Calculated properties

Crystal & Symmetry & System & Functional & Remark & Result & experiment \\
\hline
Zr3Pt4 & R-3 & (11-20) surface, ending in half a plane of Pt over Zr & DFT-r2SCAN & - & WF 4.09 eV & - \\
CrNb$_4$S$_8$ & #194 & dilute solid solution of calcium & DFT-r2SCAN & it replaces Cr; with a chemical potential of -2.48 eV for the replaced atom & solution energy E$_{sol}$ (elemental solute reference) -3.59 eV & - \\
KNa$_2$P$_3$O$_9$ & #2 & H interstitial (H$_{\mathrm{i}}$), in the growth that favours it most & r2SCAN with HSE06 band edges & - & ΔE$_f$(q = +1) with the Fermi energy at the VBM -1.96 eV; ΔE$_f$(q = -1) with the Fermi energy at the VBM 5.96 eV & - \\
yttrium vanadate & #141 & - & DFT-r2SCAN & - & V/N 13.3 Å³ per atom & volume = 13.28 Å³/atom (diffraction) \\
PtO2N2 & R-3m & C on O's site & r2SCAN+rVV10 with HSE06 band edges & further charges may be stable & number of unpaired spins in charge state 0 0.00; number of unpaired spins in charge state -1 1 & - \\
BaAg2SnTeSe3 & P1 & (-111) surface, ending in TeSe over BaAg, from the bulk band edges & DFT-HSE06 & - & electron affinity (EA) 3.96 eV & - \\
SrPd2Sb2 & P4/nmm & (101) surface, ending in Sr over PdSb & DFT-r2SCAN & - & outward displacement of the outermost Sr atoms relative to the slab centre -0.41 Å & - \\
InSbS4 & Imma & (101) surface, ending in half a plane of Sb over 3 S, from the bulk band edges & DFT-r2SCAN & - & ionization energy 5.83 eV & - \\
monoclinic BiGaIr2S6 & #11 & V_Ga & r2SCAN with HSE06 band edges & further charges may be stable & ε(1-/2-) − E$_v$ 0.85 eV; E$_c$ − ε(1-/2-) 0.80 eV; ε(2-/3-) − E$_v$ 1.21 eV; E$_c$ − ε(2-/3-) 0.44 eV & - \\
zircon-type ZrSiO$_4$ & - & Al interstitial migration, triply positive & DFT-r2SCAN & this method missed its lab check & activation energy for migration along [0 0 1] 0.51 eV & - \\
Ag$_2$AlBS$_4$ & #82 & vacant Ag site (Va$_{\mathrm{Ag}}$), site 2c at 0 0.5 0.25, in the growth that favours it most & r2SCAN with HSE06 band edges & - & formation energy (E$_F$ = E$_g$/2) -0.18 eV & - \\
stannite-type Cu$_{2}$MgSnS$_{4}$ & - & copper-site samarium & r2SCAN with HSE06 band edges & further charges may be stable; 4f levels left out & ε(2+/0) − E$_v$ 1.00 eV; E$_c$ − ε(2+/0) 0.48 eV & - \\